compound  symmetry  case  method  remark  formation energy per atom [eV/atom]  measured
PbRu2TiO6  R3  -  DFT-PBE  doubtful: it includes the strain energy of another functional's geometry  -1.3  -
trigonal Hf2Si6C7Ge  P3m1  -  optB88-vdW  doubtful: it includes the strain energy of another functional's geometry  -0.1  -
Ni3In4  I4/mmm  -  DFT-PBEsol  -  0.0  -
hexagonal Ag3InGa2C3 (silver indium gallium carbide)  P-62m  -  PET-MAD-S 1.6 (machine-learned potential)  -  0.6  -
VSeTe  -  atomically thin sheet  DFT-PBEsol  -  -0.5  -
rhombohedral SrIn2TiO6 (strontium indium titanium oxide)  R32  -  BLYP  -  -2.1  -
trigonal WMo5N6 (tungsten molybdenum nitride)  P-3m1  -  PET-OMat-S (machine-learned potential)  -  -0.5  -
Ge5HfN8  I-4  -  PET-OMat-S (machine-learned potential)  -  -0.2  -
Li2OsFeN6  R-3  -  MACE-MPA-0 (machine-learned potential)  -  0.5  -
rhombohedral ordered Ga0.5Al1.5O3  R-3  R-3 order with 50% unlike pairs  DFT (LDA)  doubtful: it includes the strain energy of another functional's geometry  -3.0  -
SrGa2O4  Cc  -  DFT-PBEsol  -  -2.3  -
Ba6Mn5O15  R3  -  PBE+U  -  -2.6  -
monoclinic ZrWSn2S8 (zirconium tungsten tin sulfide)  C2/m  -  DFT-PBEsol  doubtful: it includes the strain energy of another functional's geometry  -0.8  -
zinc-blende CdS  F-43m  -  PBE+D3(BJ)  -  -0.7  formation enthalpy -148 kJ/mol (give or take 0.022, at 298 K, by oxide melt solution calorimetry)
monoclinic MoWS3Se  Cm  -  DFT (LDA)  doubtful: it includes the strain energy of another functional's geometry  -1.1  -
hexagonal ordered Sn0.5Ge0.5  P6_3mc  -  DFT-PBE  -  0.1  -
tetragonal KBiHf2O6 (potassium bismuth hafnium oxide)  P4/mmm  -  DFT-PBEsol  doubtful  -2.6  -
tetragonal ScCd2NbO6 (scandium cadmium niobium oxide)  P4/mmm  -  PW91  doubtful: it includes the strain energy of another functional's geometry  -2.1  -
trigonal Mg2Cd4SeS5  P3m1  -  DFT (LDA)  -  -0.9  -
orthorhombic Ho-Mn-Os compound Ho2Mn3Os  Ama2  -  DFT-PBE  -  -0.1  -
CuZr  Pm-3m  -  DFT-r2SCAN  -  -0.1  -
hexagonal Sc-Mn-Al compound ScMn2Al9  P6/mmm  -  DFT-PBE  -  -0.2  -
orthorhombic ZrP2S6  Fdd2  -  MACE-MPA-0 (machine-learned potential)  -  -0.7  -
TaMoTe4 (tantalum molybdenum telluride)  -  atomically thin sheet  PET-OMAD-S (machine-learned potential)  -  -0.3  -